RPBE gives KSb in P2_1/c, #14 a unit-cell edge length a of 7.463 Å, a unit-cell edge length b of 7.245 Å, a c of 13.863 Å and an angle β between lattice vectors a and c of 114.60 deg. As measured, KSb (P21/c) has a = 7.156, b = 6.917, c = 13.355 Å (diffraction, on the paper's own axes). optB86b-vdW gives YFe3 in R-3m, #166 a unit-cell edge length a of 5.029 Å and a c of 24.005 Å. Experimentally, YFe3 (R-3m) has a = 5.133, c = 24.6 Å (PuNi3 type). r2SCAN+D4 predicts that Ba2BiInS5 in Cmc2_1, #36 has a unit-cell edge length a of 4.175 Å, a unit-cell edge length b of 18.376 Å and a c of 12.841 Å. Experimentally, it has a = 4.253, b = 18.252, c = 12.685 Å (293 K, diffraction, on the paper's own axes). HSE06, corrected for spin-orbit coupling gives CsYTe3O8 in R-3, #148 a theoretical band-gap energy of 4.7 eV. revPBE gives filled skutterudite LaFe4Sb12 an enthalpy of formation of -0.2 eV atom⁻¹. DFT-HSE06 gives Rb2Zn3(SeO3)4 in P2_1/c, #14 a theoretical smallest direct band-gap energy Eg,dir of 5.73 eV. DFT (LDA) gives α-KNO3 in Pnma an enthalpy of formation of -1.3 eV atom⁻¹. When it is measured, the formation enthalpy is -117.76 kcal/mol (niter, 298 K). PBE0 gives alpha-manganese arsenide in P6_3/mmc, #194 a unit-cell edge length a of 3.811 Å and a c of 5.936 Å. In the lab, it shows a = 3.723 Å (NiAs type). revPBE predicts that rubidium tetrachlorocuprate (Rb2CuCl4) in Cmce, #64 has a theoretical band-gap energy of 0.6 eV. BEEF-vdW predicts that TlSe-type thallium indium diselenide has a unit-cell edge length a of 8.355 Å and a c of 7.035 Å. In experiments on it, a = 8.075 Å. r2SCAN+D4 gives neodymium hexaboride (NdB6) in Pm-3m, #221 a single-crystal elastic constant C33 of 494 GPa, a single-crystal elastic constant C44 of 75.9 GPa and a single-crystal elastic constant C66 of 75.9 GPa. As measured, NdB6 (Pm-3m) has a C44 of 59 GPa (single crystal, 200 K, ultrasonic). BEEF-vdW gives hP12-tungsten diboride in P6_3/mmc, #194 an average volume per atom of 9 Å^3/atom. As measured, WB2 (P63/mmc) has a volume of 8.91 Å³/atom (diffraction). G₀W₀@r2SCAN predicts that corundum-type Mg4Ta2O9 (on the r2SCAN structure) has a theoretical band-gap energy of 6.9 eV. B3LYP gives inverse spinel nickel ferrite in Imma, #74 (remark: the highest polar mode's) a TO phonon frequency at Γ of 664 cm-1. DFT (LDA) gives A15 triniobium aluminide a longitudinal sound speed cl of 5.51 km s⁻¹, a transverse sound velocity of 2.22 km s⁻¹ and a TD of 280 K. As measured, it has a longitudinal speed of sound of 5.76 km/s (polycrystal, 300 K) and a Debye temperature of 290 K. rev-vdW-DF2 predicts that B19 TiPd in Pmma has a m_spin(Ti) of 0.00 Bohr magnetons.